DFT results

With GFN1-xTB (tight binding), we obtain for cubic ordered AlAs0.25P0.75 (No. 215) a cell volume per atom of 21.4 Å³ per atom.
Calculations on CsCl-type ZnLa(110) (13.3 Å film) with PBE yield a theoretical band gap of 0.00 eV. Measurements on bulk ZnLa (B2, Pm-3m) find a band gap of 0 eV (a metal, no gap).
With PBE, we obtain for a neutral Si monovacancy (V_Si) (site 1 of 2) in trigonal Pd6GeSi2 (No. 143) (27-atom cell) a mean outward displacement of first-shell atoms from the defect site of 0.070 angstrom and a largest displacement of a host atom of 0.273 angstrom.
With rev-vdW-DF2, we obtain for SnWO5 (Pmma) (remark: doubtful) a lattice parameter c of 14.42 angstrom.
With PBEsol+D3, we obtain for orthorhombic Sb2Te3 (No. 62) (remark: doubtful) a conduction-band effective mass of 0.20 mₑ.
With PBEsol, we obtain for tetragonal Al3Zr an average DOS within approximately ±0.2 eV of the Fermi level of 0.269 states/eV per atom.
With r2SCAN+D3(BJ)-ATM, we obtain for trigonal ZnMgSSe (No. 156) a shear modulus (VRH average) of 23.21 GPa, a modulus of elasticity (Hill average) of 62.12 GPa, an elastic stiffness constant C11 of 99.26 GPa, an elastic stiffness constant C12 of 51.41 GPa, an elastic stiffness constant C13 of 41.66 GPa and an elastic stiffness constant C33 of 106.6 GPa.
Calculations on a sheet of tetragonal FeSe (No. 129) (2 layers) with revPBE (remark: doubtful) yield a WF of 4.10 eV. In the lab, FeSe (P4/nmm) shows a work function of 5.05 eV (on the (001) face, by laser photoemission, on a cleaved crystal).
Calculations on neutral antisite Sb on the Ni sublattice (Sb_Ni) in trigonal Ni2SbPS6 (No. 157) (30-atom cell, from the pure elements) with PET-OMat-S (machine-learned potential) (remark: doubtful: it includes the strain energy of another functional's geometry) yield a ΔEf of 1.18 eV.
Calculations on a neutral B monovacancy (V_B) in orthorhombic OsB2 (24-atom cell, B-rich) with PBE yield a ΔEf of 0.90 eV.
Calculations on a sheet of orthorhombic CoFeSeTe (No. 25) (4 layers) with rev-vdW-DF2 (remark: doubtful) yield an average DOS within approximately ±0.2 eV of the Fermi level of 0.552 states/eV per atom.
With LDA, we obtain for orthorhombic WTi(100) (No. 65) (9.4 Å film) a surface energy γ of 3.05 J/m².
Calculations on a sheet of MoTe2 with r2SCAN yield an IP of 4.99 eV.
With optB88-vdW, we obtain for neutral antisite Sb on the Te sublattice (Sb_Te) (site 2 of 4) in trigonal GeSb4Te7 (36-atom cell, from the pure elements) (remark: doubtful: it includes the strain energy of another functional's geometry) a ΔEf of 0.39 eV.
With RPBE, we obtain for a sheet of SnHfTeSSe2 an enthalpy of mixing from the two-dimensional end members HfSnS2Se2 and HfSnTe2Se2 of the same structure type of 2.128 meV atom⁻¹.
With PBE, we obtain for tetragonal ordered Mg0.75Zn0.25O(110) (No. 123) (6.3 Å film) an EA of 2.50 eV.
With PBEsol, we obtain for tetragonal Pt2FeMo(110) (No. 123) (5.7 Å film) a surface energy γ of 2.80 J/m².
Calculations on trigonal Ge3SSeTe(11-20) (No. 156) (4.0 Å film) with PBEsol yield a theoretical band gap of 0.85 eV.
Calculations on orthorhombic IrWO4 (No. 65) with MACE-MPA-0 (machine-learned potential) (remark: doubtful: it relaxed to a cell whose proportions differ from the given one's by over 8%) yield a softest optical mode frequency at q = 0 (negative if unstable) of 119.0 cm⁻¹.
Calculations on K2AgBi (Cmcm) with vdW-DF-cx yield an E_form of -0.34 eV atom⁻¹.
Calculations on orthorhombic HgZnCd3SeTe4 (No. 21) with PBE (remark: doubtful: it relaxed to a cell whose proportions differ from the given one's by over 8%) yield a cell volume per atom of 33.6 Å³ per atom.
With r2SCAN, we obtain for the (11-20) surface of MnFePtNi (R3m) (8.0 Å film) (remark: not the ground state) a WF of 4.30 eV.
Calculations on a (101) film of MgLiN (about 12 Å thick, with Ag for the outermost Li) with rev-vdW-DF2 yield an EA of 3.33 eV.
With RPBE, we obtain for rutile-type SiO2(100) (4.2 Å film) an EA of 4.10 eV. As measured, SiO2 (amorphous) has an electron affinity of 0.9 eV (300 K, approximate).
With PBE+D3(BJ), we obtain for a sheet of monoclinic TiHfAs2Br2 (No. 6) (2 layers) (remark: doubtful) an IP of 4.38 eV.
With LDA, we obtain for a (100) film of Cu3Sb (about 9 Å thick) an average DOS within approximately ±0.2 eV of the Fermi level of 0.264 states/eV per atom.
With MS2, we obtain for a sheet of ZnBr2 an EA of 3.36 eV.
Calculations on a neutral Y monovacancy (V_Y) in monoclinic Sc2YN3 (No. 10) (24-atom cell, from the pure elements) with MACE-MPA-0 (machine-learned potential) yield a ΔEf of 7.96 eV.
Calculations on BaH2 (Pnma) with HSE06@PBE yield a theoretical Eg^dir of 4.423 eV.
With MACE-MPA-0 (machine-learned potential), we obtain for neutral antisite S on the Se sublattice (S_Se) in tetragonal NaLuSSe (No. 109) (32-atom cell, from the pure elements) a ΔEf of -0.34 eV.
Calculations on SnSi5C3Ge3 (Cm) with PBE yield an average DOS within approximately ±0.4 eV of the Fermi level of 0.134 states/eV per atom.
Calculations on monoclinic BiCdS2Br(100) (No. 12) (13.3 Å film) with HSE06@PBE yield an EA of 3.99 eV.